## K2Sb4S7 in C2/c, Pb(Sb) center (4-fold site), 1 out of 8
r2SCAN meta-GGA results
unit cell dimension a: 10.36 Å
b-axis lattice constant: 7.900 Å
c-axis length: 17.88 Å
average bond length at the dopant site (4 nearest neighbors): 2.856 Å
volumetric strain based on volume per atom: 0.131 %

## SnGe2O6 in C2/c, Bi substituting for Sn, 1 in 4
r2SCAN meta-GGA results
unit cell dimension a: 10.07 Å
b-axis lattice constant: 9.152 Å
c-axis length: 5.604 Å
average bond length at the dopant site (6 nearest neighbors): 2.247 Å
volumetric strain based on volume per atom: 1.788 %

## Al3AsSb2 in P3m1, Si(Sb) center (site 1 of 4), 1 out of 12
r2SCAN meta-GGA results
unit cell dimension a: 4.202 Å
c-axis length: 21.03 Å
average bond length at the dopant site (4 nearest neighbors): 2.435 Å
volumetric strain based on volume per atom: -1.647 %

## zinc-blende InSb, Te(Sb) center, 1 out of 16
DFT (PBEsol) results
unit cell dimension a: 6.546 Å
average bond length at the dopant site (4 nearest neighbors): 2.935 Å
volumetric strain based on volume per atom: 1.131 %

## ScAlN2 in P3m1
r2SCAN meta-GGA results
unit cell dimension a: 3.323 Å
c-axis length: 5.184 Å
calculated density: 3.347 g/cm^3
mean distance to the closest neighbouring atom: 1.939 Å
minimum nearest-neighbour distance: 1.874 Å

## InGaAl2N4 in P-42m, Zn substituting for Al, 1 in 8
r2SCAN meta-GGA results
unit cell dimension a: 4.579 Å
c-axis length: 4.558 Å
average bond length at the dopant site (4 nearest neighbors): 2.041 Å
volumetric strain based on volume per atom: 0.951 %

## BiSbSe2Te in R3m
PBE+D3(BJ) results
unit cell dimension a: 4.170 Å
c-axis length: 28.68 Å
calculated density: 7.106 g/cm^3
mean distance to the closest neighbouring atom: 2.907 Å
average spacing between neighboring layers: 9.562 Å
experimental value: a = 4.16, c = 29.41 Å (powder XRD of crushed crystals)

## Ga2Al2As3Bi in Pm, S(As) center (site 2 of 3), 1 out of 12
DFT (PBE) results
unit cell dimension a: 7.252 Å
b-axis lattice constant: 4.199 Å
c-axis length: 7.254 Å
average bond length at the dopant site (4 nearest neighbors): 2.571 Å
volumetric strain based on volume per atom: 0.451 %